Computed values

1. B4 ZnO: GGA-PBEsol Hill shear modulus 40.32 GPa, E_Hill 110.7 GPa, single-crystal elastic constant C11 201.9 GPa, single-crystal elastic constant C12 123.7 GPa, single-crystal elastic constant C13 109.2 GPa, single-crystal elastic constant C33 215.8 GPa; vs measured: shear modulus 45 GPa (wurtzite), Young's modulus 120 GPa (303 K), C11 209.7 GPa (single crystal, 300 K), C12 121.1 GPa (zincite, single crystal, 298 K), C13 101.3 GPa (hexagonal, single crystal, 293 K, ultrasonic), C33 210.9 GPa (single crystal, 300 K)
2. (001) PdAg2 surface in #139, 17.8 Å thick film: PBEsol+SOC density of states within about 0.2 eV of the Fermi energy 0.376 states/eV per atom
3. (11-20) BaAlSnH surface in #156, 6.9 Å thick film: HSE computed direct band gap 0.842 eV
4. Nb2V3Al in #194, point defect Mn_Nb, on 1 of 12 sublattice sites: r²SCAN+rVV10 density of states within about 0.4 eV of the Fermi energy 1.010 states/eV per atom, degree of spin polarisation around E_F -1.32 %, total spin moment per cell 1.317 μB, highest spin moment of any atom 3.607 μB
5. CdHg3Zn4Te8 in Pmm2, neutral Te vacancy (next to 4 Zn), 32-atom cell: HSE computed maximum gap around the Fermi energy 1.368 eV, computed E_LUMO − E_HOMO 1.368 eV
6. Ga10AlInSb8As4 in #1: r²SCAN ΔE_f -0.3 eV per atom
7. (11-20) RbLiRhF6 surface in #149, 5.3 Å thick film: GGA-PBEsol highest spin moment of any atom 0.517 μB
8. ordered In0.5Ga0.5Se0.25S0.75 in #42: HSE (remark: doubtful: it includes the strain energy of another functional's geometry) ΔE_mix vs. I4/mcm InGaSe2 and I4/mcm InGaS2 2.190 meV atom⁻¹
9. YbNi2Si2 in #69: TM density of states within about 0.4 eV of the Fermi energy 0.621 states/eV per atom
10. GdBiO3 in Cm: MACE-MPA-0 (machine-learned potential) cell volume per atom 18 A^3/atom
11. TiNiAl2 in P4/mmm, (110) surface, 4.0 Å film: PBEsol+SOC work function Φ 4.4 eV
12. Ti13Nb3 in #38, point defect Mo_Ti (site 1 of 7), on 1 of 26 sublattice sites: vdW-DF2 (remark: doubtful: it includes the strain energy of another functional's geometry) energy of substitution -0.2 eV